[PBEsol] V3Mo3N4 [P4mm]: V/N = 10.2 Å³/atom
[PET-MAD-S 1.6 (machine-learned potential)] Ga₅Hf₃ [No. 47]: V/N = 17.5 Å³/atom
[r2SCAN] Hg₄S₂Te₃Zn [No. 160]: V/N = 30.2 Å³/atom
[GFN1-xTB (tight binding)] anatase O₂Ti: V/N = 10.2 Å³/atom [experimental value: volume = 11.36 Å³/atom (diffraction)]
[optB88-vdW] V2Te [P4/nmm]: V/N = 18.9 Å³/atom
[r2SCAN] CuIn₃Rh₂ [No. 65]: V/N = 16.5 Å³/atom
[HSE06] Ba₂Ca₇Cd₂Sr [No. 107]: V/N = 43.1 Å³/atom
[PET-OMAD-S+D3(BJ) (machine-learned potential)] Ba₂BiLaO₆ [No. 12], -4.5% uniaxial strain along [010]: V/N = 16.3 Å³/atom
[ωB97X] AsCsKMg₂Sb [No. 44]: V/N = 32.8 Å³/atom
[WC] AgCuGe₂La [No. 119]: V/N = 19.1 Å³/atom
[r2SCAN] ordered TaSb₁.₅As₀.₅ [No. 1]: V/N = 21.5 Å³/atom
[LDA] Ga₂GeTe [No. 122], +3% biaxial strain in the (001) plane: V/N = 26.4 Å³/atom
[rSCAN] LaP₂Pt₂Sr [No. 164]: V/N = 21.7 Å³/atom
[LDA] As₂Ga₄NSb [No. 121], at 0.5 GPa: V/N = 19.8 Å³/atom
[r2SCAN+rVV10] AuCuHfZr [No. 35]: V/N = 18.1 Å³/atom
[r2SCAN] GaAlN2 [R-3m]: V/N = 8.8 Å³/atom
[WC] ScRuGa [Cmcm]: V/N = 16.4 Å³/atom
[r2SCAN] Al₂GaN₄Sc [No. 65]: V/N = 9.4 Å³/atom
[PET-OMAD-S (machine-learned potential)] GaN₃Sc₂ [No. 10]: V/N = 10.6 Å³/atom
[HSE06] NaCaIrH6 [F-43m]: V/N = 10.3 Å³/atom
[BEEF-vdW] wurtzite MgSe [P63mc], +0.75% biaxial strain in the (11-20) plane: V/N = 27.4 Å³/atom
[optPBE-vdW] L12 CuPd₃: V/N = 14.7 Å³/atom
[PBEsol] Al₃LuPt₂ [No. 191]: V/N = 16.9 Å³/atom
[HSE06] Pd₅Rh [No. 123], -1% biaxial strain in the (100) plane: V/N = 14.6 Å³/atom
[r2SCAN] CuNi₂Ta [No. 139]: V/N = 12.3 Å³/atom
[HSE06] K2PdO2 [Immm]: V/N = 16.3 Å³/atom
[WC] IrLiSe₂ [No. 166]: V/N = 18.3 Å³/atom
[PET-OMAD-S (machine-learned potential)] N₅Nb₂Ta₂Ti [No. 156]: V/N = 10.4 Å³/atom
[r2SCAN] LaCuSn3 [I4mm]: V/N = 25.2 Å³/atom
[r2SCAN] C₂TiV [No. 123]: V/N = 9.5 Å³/atom
[HSE06] ScRhCu4 [F-43m]: V/N = 13.5 Å³/atom
[HSE06] BaIn₂Mg [No. 225]: V/N = 30.1 Å³/atom